{"formula": "zincblende mercury telluride", "xc": "DFT (r2SCAN)", "atomic volume [Å3/atom]": 35.5, "measured": "volume 33.70 Å³/atom (diffraction)"}
{"formula": "γ-GaSe", "sg": "R3m", "case": "neutral Ga vacancy (site 2 of 2), under -1.5% of biaxial strain in the (0001) plane, 28-atom cell", "xc": "r2SCAN+D3(BJ)", "computed maximum gap around the Fermi energy [eV]": 1.529, "computed energy separation between the highest filled and lowest empty states [eV]": 0.000, "measured": "undoped GaSe (R3m): band gap 2.0 eV"}
{"formula": "(0001)-oriented hcp gold surface", "case": "12.0 Å thin film", "xc": "rSCAN", "remark": "doubtful: it includes the strain energy of another functional's geometry", "E_surf [J/m2]": 0.77, "measured": "Au (Fm-3m): mean surface energy 1.37 J/m² (measurement temperature uncertain)"}
{"formula": "PtPdSi2", "sg": "Pmc21", "case": "(010) surface, 12.1 Å film", "xc": "DFT (PBE)", "E_surf [J/m2]": 1.88}
{"formula": "(101)-oriented L10 AgAu surface", "sg": "P4/mmm", "case": "9.6 Å thin film", "xc": "RPBE", "work function φ [eV]": 4.53}
{"formula": "stishovite (SiO2)", "sg": "P42/mnm", "case": "F substituting for O, 12.5% F", "xc": "hybrid DFT (HSE06)", "computed maximum gap around the Fermi energy [eV]": 3.963, "computed energy separation between the highest filled and lowest empty states [eV]": 0.127, "net spin magnetization integrated over the cell [Bohr magnetons]": 0.996, "largest on-site spin moment [Bohr magnetons]": 0.370, "measured": "undoped SiO2 (P42/mnm): optical gap 8.75 eV (single crystal, 290 K, optical absorption threshold)"}
{"formula": "Y2O3", "sg": "P-421c", "case": "(001) surface, 11.7 Å film", "xc": "SCAN", "remark": "doubtful: it includes the strain energy of another functional's geometry", "E_surf [J/m2]": 1.40, "measured": "Y2O3 (cubic, Ia-3): mean surface energy 1.66 J/m² (surface enthalpy)"}
{"formula": "wurtzite boron phosphide", "case": "point defect H_i^×, supercell of 72 atoms", "xc": "DFT-LDA", "remark": "doubtful: the moment doesn't fit the electron count, so bands are partly filled on this k-mesh", "net spin magnetization integrated over the cell [Bohr magnetons]": 0.555, "largest on-site spin moment [Bohr magnetons]": 0.079}
{"formula": "(001)-oriented orthorhombic lanthanum rhodate surface", "case": "10.9 Å thin film", "xc": "DFT (r2SCAN)", "E_surf [J/m2]": 1.54}
{"formula": "Mo3 S4 Se4 W1", "sg": "P3m1", "case": "point defect V_Mo^× (next to 6 Se), relative to the pure elements, supercell of 36 atoms", "xc": "DFT-LDA", "remark": "doubtful: it includes the strain energy of another functional's geometry", "E_f [eV]": 5.49}
{"formula": "(110)-oriented chalcopyrite copper indium telluride surface", "case": "8.9 Å thin film", "xc": "HSE03", "conduction band minimum below the vacuum level [eV]": 3.93}
{"formula": "AlB3N4", "sg": "P-43m", "xc": "DFT (PBEsol)", "D_calc [g/cm^3]": 3.439, "mean nearest-neighbour distance [Å]": 1.637, "cell parameter a [Å]": 3.820, "average distance d_avg from B to the 4 nearest atoms [Å]": 1.617, "average distance d_avg from Al to the 4 nearest atoms [Å]": 1.778}
{"formula": "Ga2 In2 S1 Se3", "sg": "Cm", "case": "2D sheet, 2 ML", "xc": "DFT (r2SCAN)", "harmonic mean of the directional hole effective masses [m_0]": 3.060}
{"formula": "HfZrTi2O8", "sg": "P1", "xc": "DFT-LDA", "remark": "doubtful: it includes the strain energy of another functional's geometry", "formation energy per atom [eV atom⁻¹]": -3.67}
{"formula": "(010)-oriented MnP-type palladium monosilicide surface", "case": "3.4 Å thin film", "xc": "DFT (PBEsol)", "work function φ [eV]": 4.63}
{"formula": "(100)-oriented ordered Si0.5Sn0.5 surface", "sg": "Imm2", "case": "H-capped slab of thickness 8.4 Å", "xc": "vdW-DF-cx", "conduction band minimum below the vacuum level [eV]": 3.55}